First-principles data

r2SCAN+D3(BJ) gives BrF2Rb (R-3m) (-1.5% biaxial strain in the (0001) plane) a lowest optical phonon at the zone centre (negative if imaginary) of 72.00 cm⁻¹, a mean electronic relative permittivity of 2.142, a long-wavelength refractive index (mean over directions) of 1.464 and a birefringence (extraordinary less ordinary index) of 0.206.

r2SCAN+D4 gives MgO3Si post-perovskite (Cmcm) (+2% uniaxial strain along [010]) a lowest optical phonon at the zone centre (negative if imaginary) of 195.1 cm⁻¹, a mean electronic relative permittivity of 3.184 and a long-wavelength refractive index (mean over directions) of 1.784. Experimentally, unstrained MgO3Si (Pbca) has an electronic permittivity of 2.66 (along c, 60 K, polarised infrared reflectance). Experimentally, unstrained MgO3Si (clinoenstatite, P21/c) has a refractive index of 1.66 (at 589 nm).

rVV10 gives Cl6PdS2 (P-1) (at 1 GPa) a lowest optical phonon at the zone centre (negative if imaginary) of 59.34 cm⁻¹.

PBEsol predicts that AlCdCrF6 (P312) (on the lattice of CrCdInF6) has a lowest optical phonon at the zone centre (negative if imaginary) of -103.2 cm⁻¹.